C9H6CrO3 (P21/m): theory against experiment

### Volume
| source | value | notes |
|---|---|---|
| HSE06+D3 | 11.16 Å³/atom | calculated |
| r2SCAN+D3(BJ) | 10.73 Å³/atom | calculated |
| r2SCAN+rVV10 | 10.41 Å³/atom | calculated |
| DFT-LDA | 9.962 Å³/atom | calculated |
| PET-OMat-S+D3(BJ) (machine-learned potential) | 11.15 Å³/atom | calculated |
| rVV10 | 10.76 Å³/atom | calculated |
| lab | 11.10 Å³/atom | 100 K, diffraction |

### Formation energy
| source | value | notes |
|---|---|---|
| r2SCAN+rVV10 | -0.285 eV/atom | calculated |
| lab | -441.4 kJ/mol, or -0.2408 eV/atom | formation enthalpy |